C6PF15 (R-3): theory against experiment

Volume: calculated: MACE-MPA-0+D3(BJ) (machine-learned potential) 13.81 Å³/atom; r²SCAN+rVV10 11.98 Å³/atom; HSE06+D3 12.75 Å³/atom; r²SCAN+D3(BJ) 12.49 Å³/atom; rVV10 12.38 Å³/atom | lab: 12.85 Å³/atom (100 K, diffraction)
Lattice constant a: calculated: HSE06+D3 13.46 Å | lab: 13.459 Å (100 K, diffraction)
Lattice constant c: calculated: HSE06+D3 10.72 Å | lab: 10.811 Å (100 K, diffraction)